Simulation summary

[DFT (PBEsol)] tetragonal Co3 Ga2 Li1 (P4/mmm): cell volume per atom = 11 Å^3/atom
[DFT (PBEsol)] monoclinic Ag2 Ba2 Ca3 (C2/m): cell volume per atom = 36 Å^3/atom
[DFT (r2SCAN)] YCoAl2 (Cmcm): cell volume per atom = 18 Å^3/atom
[MS1] monoclinic Br1 Cl3 Fr1 K2 Rb1 (Pm): cell volume per atom = 38 Å^3/atom
[DFT (PBEsol)] tetragonal Ga2 In1 Sn1 (P4/nmm): cell volume per atom = 22 Å^3/atom
[r²SCAN+D3(BJ)] orthorhombic SiS (silicon monosulfide) (Cmc2_1): cell volume per atom = 22 Å^3/atom
[DFT (r2SCAN)] orthorhombic Cu1 Ru6 Ta5 (Immm): cell volume per atom = 15 Å^3/atom
[DFT (LDA)] cubic Cd1 Na1 P1 (F-43m): cell volume per atom = 20 Å^3/atom
[DFT (PBEsol)] Ti3Ir2Pd (P4/mmm): cell volume per atom = 15 Å^3/atom
[DFT (r2SCAN)] Y8O5N (C222): cell volume per atom = 16 Å^3/atom
[DFT (LDA)] monoclinic Mo1 S2 Te2 W1 (Pm): cell volume per atom = 20 Å^3/atom
[hybrid DFT (HSE06)] monoclinic Hg6 Mg4 S3 Se2 Te5 (C2): cell volume per atom = 30 Å^3/atom
[DFT (PBEsol)] monoclinic Cd2 Mg1 O8 Zn5 (Pm): cell volume per atom = 13 Å^3/atom
[PET-MAD-S 1.6+D3(BJ) (machine-learned potential)] Cd5S2Se3 (R3m): cell volume per atom = 27 Å^3/atom
[DFT (PBEsol)] NbV2Cr (C2/m): cell volume per atom = 14 Å^3/atom
[DFT (PBEsol)] Zn2GeO4 (I-42d): cell volume per atom = 12 Å^3/atom [experimental value: Zn2GeO4 (R-3): volume = 13.41 Å³/atom (diffraction)]
[hybrid DFT (HSE06)] tetragonal Br5 Cs2 Hf1 I1 (I4mm): cell volume per atom = 40 Å^3/atom
[DFT (r2SCAN)] hexagonal Ga1 Hf2 Mn3 (P6_3/mmc): cell volume per atom = 14 Å^3/atom
[r²SCAN+D4] tetragonal Br4 Cl2 Rb2 Te1 (I4/m) (remark: doubtful): cell volume per atom = 33 Å^3/atom
[MACE-MPA-0 (machine-learned potential)] Ti2TaP (Cmcm): cell volume per atom = 15 Å^3/atom
[DFT (PBEsol)] rock-salt tantalum carbide (Fm-3m): cell volume per atom = 11 Å^3/atom [experimental value: volume = 11.04 Å³/atom (diffraction)]
[DFT (r2SCAN)] tetragonal Ti1 Zn1 Zr4 (P4/mmm): cell volume per atom = 21 Å^3/atom
[DFT (r2SCAN)] tetragonal Cr1 Cu1 O3 S1 Sr2 (P4/nmm): cell volume per atom = 15 Å^3/atom
[PET-OMat-S (machine-learned potential)] tetragonal Cu2 Sc1 Y1 (P4/mmm): cell volume per atom = 19 Å^3/atom
[DFT (r2SCAN)] orthorhombic Al5 Ga1 Ti8 (Immm): cell volume per atom = 16 Å^3/atom
[PET-OMat-S+D3(BJ) (machine-learned potential)] orthorhombic Mg1 O3 V1 (Cmcm): cell volume per atom = 14 Å^3/atom [experimental value: Mg1 O3 V1 (Cmmm): volume = 13.88 Å³/atom (diffraction)]
[DFT (r2SCAN)] monoclinic Au1 Ni1 Sn3 (P2_1/c): cell volume per atom = 21 Å^3/atom
[r²SCAN+D3(BJ)] monoclinic Pt1 S3 Se1 Ti1 (Cm): cell volume per atom = 20 Å^3/atom
[DFT (r2SCAN)] cubic Ba1 Co1 O6 Pb1 U1 (F-43m): cell volume per atom = 14 Å^3/atom
[DFT (PBEsol)] KNaCu2Te2 (P-3m1): cell volume per atom = 26 Å^3/atom
[hybrid DFT (HSE06)] tetragonal Cr1 N4 Ta4 W3 (I4mm): cell volume per atom = 12 Å^3/atom
[MACE-MPA-0 (machine-learned potential)] monoclinic Cu2 Mg8 Ni5 Pd1 (P2/m): cell volume per atom = 15 Å^3/atom